Computed values

Within DFT-PBE, Y3In2Ga3 (P-6m2) is found to have a volume of 25.5 Å³/atom.

rock-salt CaTe (Fm-3m) was studied in PET-OMat-S (machine-learned potential), where its volume equals 32.8 Å³/atom. Measurements on it find a volume of 31.93 Å³/atom (diffraction).